| Crystal | Space group | Case | Functional | Total magnetic moment per atom [μB per atom] | measured |
|---|---|---|---|---|---|
| CuAl2-type CrSb2 | I4/mcm, tetragonal | spins alternating (100) planes | PBE | 0.00 | CrSb2 (I4/mcm): saturation moment per atom 0.4 μB (saturation moment) |